Calculated properties

- CGd$_{3}$O$_{2}$ in Immm: DFT (r2SCAN) magnetic moment 0.00 μB per atom
- S$_{4}$SiSr$_{2}$ in Pnma: hybrid DFT (HSE06) calculated least direct gap 4.15 eV, calculated band gap with spin-orbit coupling 4.15 eV; vs lab value: S4SiSr2 (P21/m): optical gap = 4.35 eV (roughly, the onset of absorption, at an unstated temperature, by diffuse reflectance, on a powder); S4SiSr2 (monoclinic P21/m): band gap = 4.35 eV (powder, diffuse reflectance)
- intermetallic LaIn$_{7}$ in Fm$\bar{3}$m: DFT (r2SCAN) states at the Fermi level per eV per atom of its element (La 5d) 0.77, states at the Fermi level per eV per atom of its element (La 4f) 0.17, states at the Fermi level per eV per atom of its element (In 5s) 0.12, states at the Fermi level per eV per atom of its element (In 5p) 0.32
- BaZnF4 in Cmc21: hybrid DFT (HSE06) calculated band gap 7.14 eV
- BaCa5Ag6 in Cmmm: DFT (r2SCAN) mean Bader basin volume (Ba) 28.2 Å³, mean Bader basin volume (Ca) 15.5 Å³, mean Bader basin volume (Ag) 35.4 Å³
- intermetallic Mg$_{5}$In in Cmmm: DFT (r2SCAN) permittivity at 633 nm (ε1) -31, permittivity at 633 nm (ε2) 13
- orthorhombic dimanganese boride in Fddd: DFT (r2SCAN) elastic constant (C44) 176 GPa, elastic constant (C55) 188 GPa, elastic constant (C66) 171 GPa
- intermetallic FeIr$_{8}$ in I4/mmm, Mössbauer signal from 193Ir nuclei: DFT (r2SCAN) mean isomer shift against Ir metal 0.17 mm/s